We ran DFT (PBE) on fluorite calcium fluoride and found that its computed smallest direct gap is 7.393 eV. When it is measured, the smallest direct gap is 12.1 eV (far-UV reflectance).
When IrPt3Si4 (space group Pm) is calculated with DFT (PBEsol), the volume is 14.6 Å³/atom.
We ran DFT (PBEsol) on InGaTlSb3 (space group Imm2) and found that its volume is 33.2 Å³/atom.
When SnGe3S4 (space group Cmmm) is calculated with DFT (PBE), the density is 4.534 g/cm³, the mean distance to the nearest neighbour is 2.737 Å, the lattice constant a is 7.857 Å, the lattice constant b is 11.08 Å, the lattice constant c is 3.911 Å and the mean distance from the S site to its 6 nearest neighbours is 2.772 Å.